First-principles data

Formula; Symmetry; Case; Method; Remark; Result; expt.
WTa; -; (100) thin film, about 8 Å thick, with Ti for the outermost Ta; r2SCAN meta-GGA; -; WF 3.73 eV; -
Ir3Ge7-type molybdenum antimonide; -; tin-on-antimony substitution (Sn_{Sb}) (7-fold site), 3.57% Sn; r2SCAN meta-GGA; -; average DOS within approximately ±0.4 eV of the Fermi level 0.790 states/eV per atom; -
GaBP2; P3m1; -; HSE06@PBE; -; calculated smallest direct gap 1.863 eV; -
K2NiF4; I4/mmm; neutral F vacancy (2-fold site), 28-atom cell; GGA-PBE; doubtful: the moment doesn't fit the electron count, so bands are partly filled on this k-mesh; "calculated widest DOS gap near the Fermi level EF 0.613 eV; calculated electronic gap between occupied and empty levels 0.000 eV"; -
zincblende gallium antimonide; No. 216; -; PET-OMat-S (machine-learned potential); -; "longitudinal wave speed cL in a polycrystal 4.032 km s⁻¹; transverse wave speed cT in a polycrystalline solid 2.393 km s⁻¹; Debye temperature from elastic wave velocities 253.8 K"; longitudinal speed of sound 4.26 km/s (298 K), transverse speed of sound 2.52 km/s, Debye temperature 266 K
η2-CuAl (010) surface; -; 8.0 Å film; r2SCAN meta-GGA; -; surface energy 1.42 J/m2; -
ordered Hf0.5Ti0.5Si2; No. 22; tantalum-on-hafnium substitution (Ta_{Hf}), 1 in 6; GGA-PBE; -; ΔE_sub -0.08 eV; -
ordered Hf0.6Zr0.4N; No. 12; titanium-on-hafnium substitution (Ti_{Hf}) (site 2 of 2), 1 in 9; GGA-PBEsol; -; "unit cell dimension a 5.509 Å; b-axis length 3.187 Å; lattice constant c 13.16 Å; average distance from the dopant site to its 6 nearest neighbors 2.212 Å; ΔV_atom/V_atom -1.040 %"; -
Si4GeC3; No. 215; phosphorus-on-carbon substitution (P_{C}), 1 in 12; GGA-PBE; -; ΔE_sub -0.82 eV; -
Ge10SiCP12; -; 2D sheet; HSE03; -; calculated E_gap 1.83 eV; -
NiPdPtFe3 (010) surface; No. 38; 5.5 Å film; GGA-PBEsol; -; WF 4.88 eV; -
GeBi2Te4; R3m; sheet, 1 layer; r2SCAN meta-GGA; doubtful; ionization potential 5.40 eV; -
CuC2N2S2; -; iron-on-copper substitution (Fe_{Cu}) in a sheet, 1 in 5; RPBE; not the ground state; WF 5.40 eV; -
1T-NiTe2; P-3m1; (10-10) surface, 16.6 Å film; PET-OMat-S (machine-learned potential); -; surface energy 0.43 J/m2; -
HfOs2; P63/mmc; (10-10) surface, 13.5 Å film; GGA-PBE; -; surface energy 2.82 J/m2; -
palladium diantimonide (001) surface; No. 205; 6.6 Å film; GGA-PBEsol; doubtful; average DOS within approximately ±0.2 eV of the Fermi level 0.299 states/eV per atom; -
Hf2N2O (100) surface; No. 12; 11.1 Å film; PBE0+D3(BJ); -; calculated E_gap 3.66 eV; -
ordered LiFeP0.5As0.5; No. 35; under +1% of biaxial strain in the (110) plane; GGA-PBE; -; average DOS within approximately ±0.4 eV of the Fermi level 0.539 states/eV per atom; -
SnTi3S8; -; bismuth-on-titanium substitution (Bi_{Ti}) in a sheet, 1 in 9; GGA-PBEsol; -; calculated electronic gap between occupied and empty levels 0.000 eV; -
fcc copper (001) surface; -; 14.3 Å film; GGA-PBEsol; -; surface energy 1.84 J/m2; Cu (Fm-3m): mean surface energy 1.78 J/m²
Al2CaSi2 (11-20) surface; No. 164; 6.2 Å film; GGA-PBE; -; average DOS within approximately ±0.2 eV of the Fermi level 0.261 states/eV per atom; -
LiCaP; P-62m; (10-10) surface, 18.0 Å film; DFT-LDA; -; ionization potential 3.08 eV; -
SnSSe; No. 156; -; revPBE+D3(BJ); -; "calculated widest DOS gap near the Fermi level EF 0.362 eV; calculated electronic gap between occupied and empty levels 0.362 eV"; SnSSe (alloy, P-3m1): band gap 1.59 eV (nanostructure, diffuse reflectance)
Bi3Tl2Pt4I3; No. 8; 2D sheet, 1 layer; r²SCAN+D3(BJ); -; "mean nearest-neighbour (NN) spacing 2.755 Å; thickness d from the bottommost to the topmost atom 3.485 Å; unit cell dimension a 7.859 Å; b-axis length 14.25 Å"; -
ordered Co2Hf0.5Zr0.5Ge2; No. 65; -; DFT-LDA; -; formation energy per atom -0.56 eV atom⁻¹; -
MoSSe; No. 8; 2D sheet, 2 layers; HSE06@PBE; -; calculated E_gap 1.66 eV; MoSSe (P3m1): band gap 1.96 eV (film, 1 layer, 13 K, scanning tunnelling spectroscopy)
ceria (CeO2); No. 225; nitrogen-on-oxygen substitution (N_{O}), 12.5% N; GGA-PBE; -; "unit cell dimension a 5.483 Å; average distance from the dopant site to its 4 nearest neighbors 2.396 Å; ΔV_atom/V_atom 1.057 %"; -
Ta3Nb3PN5; C2; -; GGA-PBE; -; "average DOS within approximately ±0.4 eV of the Fermi level 0.104 states/eV per atom; mixing energy relative to TaNbP2 and TaNbN2 in the C2 structure 167.5 meV per atom"; -
GeSi2N4; No. 6; cerium-on-silicon substitution (Ce_{Si}) (site 1 of 4), 1 in 8; GGA-PBE; -; "calculated widest DOS gap near the Fermi level EF 1.503 eV; calculated electronic gap between occupied and empty levels 1.503 eV"; -
scandium antimonide; -; (001) thin film, about 12 Å thick, with Gd for the outermost Sc; GGA-PBE; -; "mean nearest-neighbour (NN) spacing 2.955 Å; thickness d from the bottommost to the topmost atom 9.465 Å; nearest-neighbor distance between a substituted site and the rest of the film 2.960 Å"; -
Nb3Rh; Pm-3n; neutral Nb vacancy, 32-atom cell, Rh-rich; GGA-PBEsol; -; defect formation energy 2.65 eV; -
rocksalt magnesium oxide; -; -; GGA-PBEsol; -; volume per atom 9.3 Å^3/atom; volume 9.44 Å³/atom (diffraction)